* orthorhombic O₈Si₃Sn [Cmmm, #65], using the GeSi₃O₈ cell parameters: evGW0@r2SCAN calculated smallest valence-to-conduction band gap at the same k-point 7.792 eV
* Rh2O3(II)-type In₂O₃, uniaxial [010] strain of +0.75%: HSE06 calculated smallest valence-to-conduction band gap at the same k-point 2.452 eV [observed: unstrained In2O3 (Ia-3): optical gap 3.7 eV (roughly, the onset of strong absorption, above a weak onset, at an unstated temperature)]
* trigonal HfSSe [P3m1, #156], at 2 GPa: HSE06+D3(BJ) calculated smallest valence-to-conduction band gap at the same k-point 1.740 eV
* tetragonal BaCu₂F₂S₂Sr [P4mm, #99], [110], [001] shear strain component = +2.4%: HSE06 calculated smallest valence-to-conduction band gap at the same k-point 2.900 eV